DFT results

Compound; Space group; Case; lab value; Theory; Remark; Result
tetragonal Si3C2Ge; I-4m2; -; -; DFT (PBE); -; density of states N(E) averaged over approximately E_F ± 0.2 eV 0.186 states/eV per atom
zinc-blende GaN; F-43m; (110) surface, 4.9 Å film; -; DFT (PBEsol); -; "⟨d_NN⟩ 1.874 Å; slab thickness between the outermost nuclei 3.275 Å; minimum distance between any two atoms 1.845 Å"
trigonal InAlBAs3; P3m1; (11-20)-oriented surface, 3.9 Å thick layer; -; DFT (PBE); -; ionization potential (IP) 5.41 eV
orthorhombic InGaS2; Pmn21; -; -; DFT (PBEsol); -; calculated minimum direct band gap 1.718 eV
orthorhombic Co2Pd; Immm; (001)-oriented surface, 15.8 Å thick layer; -; MEAM (force field); -; surface formation energy 2.11 J m⁻²
monoclinic Bi3SbSeTe5; Cm; (010)-oriented surface, 4.3 Å thick layer; -; DFT-LDA; -; surface formation energy 0.38 J m⁻²
monoclinic MgCdZnO3; P21/m; Ga substitutional on Cd (Ga_Cd), 1/4 substitution; -; DFT-LDA; doubtful: it includes the strain energy of another functional's geometry; ΔE_sub 0.12 eV
hexagonal SiSn; P-6m2; (0001)-oriented surface, d_slab = 20.9 Å, hydrogen termination; -; HSE06@PBE; -; conduction band minimum below the vacuum level 3.81 eV
hexagonal WMo3Te8; P-6m2; Se substitutional on Te (Se_Te) (site 2 of 4), 1/24 substitution; -; HSE06 hybrid DFT; -; "calculated widest gap in the density of states around E_F 1.091 eV; calculated ε(lowest unoccupied) − ε(highest occupied) 1.091 eV"
monoclinic CoGe; C2/m; (100)-oriented surface, 5.7 Å thick layer; -; DFT-LDA; -; vacuum work function 4.31 eV
SnGeS4; I41/a; sheet, 3 layers; -; rev-vdW-DF2; -; ionization potential (IP) 5.71 eV
theta-Al2O3; -; (100)-oriented surface, 17.4 Å thick layer; Al2O3 (phase not stated): mean surface energy = 0.905 J/m² (face); PBE+D3(BJ); doubtful: it includes the strain energy of another functional's geometry; surface formation energy 0.96 J m⁻²
cubic AlN; F-43m; Ge substitutional on Al (Ge_Al), 1/27 substitution; -; DFT (PBE); -; ΔE_sub 4.04 eV
tetragonal PdPb2; I4/mcm; (101)-oriented surface, 8.9 Å thick layer; -; DFT (PBEsol); -; vacuum work function 4.03 eV
trigonal TiV3Al2C2; P3m1; -; -; PET-OMat-S (machine-learned potential); -; volume per atom 12.5 A^3/atom
rhombohedral Ti2CN; R-3m; (11-20)-oriented surface, 6.0 Å thick layer; -; DFT-LDA; -; "⟨d_NN⟩ 1.988 Å; slab thickness between the outermost nuclei 4.509 Å; minimum distance between any two atoms 1.958 Å"
2H-WSSe; -; freestanding sheet, thickness 1 layer; -; DFT-LDA; -; CBM effective mass 0.28 m_e
W4S5Se3; P1; neutral Se-on-S antisite (site 5 of 5), 24-atom cell, from the pure elements; -; SevenNet-0+D3(BJ) (machine-learned potential); -; defect formation energy 0.56 eV
hexagonal YRu3AlSi; P-6m2; Sc substitutional on Y (Sc_Y), 1/6 substitution; -; r2SCAN meta-GGA; -; density of states N(E) averaged over approximately E_F ± 0.4 eV 0.854 states/eV per atom
tetragonal HfO2; -; -; HfO2 (P21/c): volume = 11.53 Å³/atom (diffraction); SevenNet-l3i5 (machine-learned potential); -; volume per atom 11.3 A^3/atom
tetragonal RuO2; P42/mnm; (100)-oriented surface, 8.9 Å thick layer; RuO2 (P42/mnm): work function = 5 eV; AM05; -; vacuum work function 5.55 eV
FeCoNi; -; (100) film, about 12 Å thick ({0001} on the underlying hexagonal axes), with Pt for the outermost Co; -; DFT (PBE); -; total magnetic moment per atom 1.28 μB per atom
orthorhombic TiHf2Si6; C222; -; -; DFT (PBE); -; density of states N(E) averaged over approximately E_F ± 0.4 eV 0.389 states/eV per atom
Pt2GeSi; Pmma; -; -; DFT (PBEsol); doubtful: it includes the strain energy of another functional's geometry; E_f -0.49 eV/atom
trigonal InGaPAs; P3m1; (11-20)-oriented surface, 4.1 Å thick layer; -; HSEsol; -; calculated minimum direct band gap 2.421 eV
SnGe6Si; P3m1; neutral Si vacancy, 32-atom cell; -; DFT-LDA; -; density of states N(E) averaged over approximately E_F ± 0.4 eV 0.214 states/eV per atom
monoclinic HfZrS4; P21/c; (010)-oriented surface, 12.5 Å thick layer; -; HSE06@PBE; -; calculated minimum direct band gap 1.937 eV
NbO2; -; neutral Nb vacancy in a sheet, under +1% of biaxial strain in its plane, 36-atom cell; -; DFT (PBEsol); doubtful; vacuum work function 7.05 eV
rock-salt InP; Fm-3m; (001) surface, 16.4 Å film; InP (zincblende, F-43m): work function = 4.65 eV; DFT (PBE); -; vacuum work function 4.63 eV
In; -; (001) slab, about 13 Å thick, with silver in place of the outermost indium; -; DFT-LDA; -; calculated band gap 0.00 eV
monoclinic Al2PAs; Pm; S substitutional on P (S_P) (site 1 of 3), 16.7% S doping; -; SCAN; doubtful; "net spin magnetization integrated over the cell 0.407 μB; max. atomic spin moment m_s 0.017 μB"
Li2Zn2AsP; P-4m2; -; -; DFT (PBEsol); -; "ω_max(Γ) of the simulation cell 398.8 cm^-1; mixing enthalpy with respect to F-43m LiZnP and F-43m LiZnAs 4.724 meV/atom"